Task: estimate the PET-MAD-S 1.6 (machine-learned potential) result for ordered MgS0.5Te0.5 in I-42d, tetragonal.
Answer: volume 27.6 Å³ per atom

Q: What does GGA-PBEsol give for HfMoZrCN2 in Cmcm, orthorhombic (P = 8 GPa)?
A: The volume is 11.0 Å³ per atom.

Q: What does DFT-LDA give for HfTiGe2O8 in I-4, tetragonal?
A: The volume is 9.6 Å³ per atom.

Q: What does r²SCAN+rVV10 give for lithium indium oxide (LiInO2) in R-3m, rhombohedral?
A: The volume is 10.8 Å³ per atom.

Q: What does GGA-PBEsol give for the thallium bismuth sulfide Tl3BiS4 in I4/mmm, tetragonal?
A: The volume is 24.5 Å³ per atom.

Q: What does r2SCAN meta-GGA give for La4PAsSb2 in P2/m, monoclinic?
A: The volume is 32.0 Å³ per atom.

Experiment gives unstrained Al2O3 (R-3c) a volume of 8.50 Å³/atom (diffraction).
Q: What does GGA-PBEsol give for alumina (Al2O3) in R3m, rhombohedral (+1.2% (10-10) biaxial strain)?
A: The volume is 9.3 Å³ per atom.

Task: estimate the HISS+SOC result for Li2TlSbO4 in I-42m.
Answer: volume 14.3 Å³ per atom

Task: estimate the r2SCAN meta-GGA result for FeB-type TiSi in Pnma.
Answer: volume 14.8 Å³ per atom

Task: estimate the SCAN+rVV10 result for Au2AsPO8 in C2, monoclinic (+3.6% [010] uniaxial strain) (remark: doubtful: it relaxed to a cell whose proportions differ from the given one's by over 8%).
Answer: volume 14.2 Å³ per atom

Task: estimate the vdW-DF3-opt2 result for MgLaCu2Al intermetallic in I-4m2, tetragonal.
Answer: volume 19.5 Å³ per atom

Q: What does PET-OMat-S (machine-learned potential) give for KTlTeSe4 in Cm, monoclinic (+1.6% (001) biaxial strain)?
A: The volume is 31.9 Å³ per atom.